* monoclinic PtGeS2Se (C2/m): r2SCAN+rVV10 V/N 22.6 Å³/atom
* orthorhombic ScBiAs2O8 (Pnc2): GGA-PBEsol V/N 11.8 Å³/atom
* Ba2Pt2SnSbGe4 (Amm2): PET-OMAD-S (machine-learned potential) V/N 23.0 Å³/atom
* hexagonal magnesium boron nitride, under uniaxial strain of -1.5% in the [1-100] direction: GGA-PBEsol V/N 12.3 Å³/atom [expt.: unstrained Mg3BN3 (P63/mmc): volume = 12.46 Å³/atom (diffraction)]
* SrCu2Te2 (I4/mmm): optPBE-vdW V/N 25.1 Å³/atom
* trigonal NbSnS2Se2 (P-3m1): vdW-DF3-opt1 V/N 21.9 Å³/atom
* tetragonal FeSnSi (I4/mmm): GGA-PBEsol V/N 15.2 Å³/atom
* Li2InBr3 (P-4m2), at 4 GPa: DFT-LDA V/N 22.1 Å³/atom
* ZrAgAl (I4mm): HSE V/N 18.3 Å³/atom
* Pd3PtAl8 (Pm-3m): GGA-PBEsol V/N 17.0 Å³/atom
* orthorhombic CaMgRh2N2 (Fmmm): GGA-PBEsol V/N 14.2 Å³/atom
* tetragonal germanium dioxide, under uniaxial strain of +1.6% in the [110] direction: r²SCAN V/N 9.5 Å³/atom [expt.: unstrained GeO2 (P42/mnm): volume = 9.26 Å³/atom (diffraction)]
* orthorhombic NbSb2 (niobium diantimonide) (Immm): GGA-PBEsol V/N 23.6 Å³/atom [expt.: NbSb2 (C2/m): volume = 22.35 Å³/atom (diffraction)]
* CuAu-type copper indium sulfide, (001)-plane biaxial strain: -1%: HSE V/N 21.4 Å³/atom [expt.: unstrained CuInS2 (I-42d): volume = 21.22 Å³/atom (diffraction)]
* orthorhombic Ca4Ag3AuP4 (Imm2): DFT-LDA V/N 19.5 Å³/atom
* rhombohedral nickel subsulfide: DFT-LDA V/N 12.5 Å³/atom [expt.: volume = 13.60 Å³/atom (diffraction)]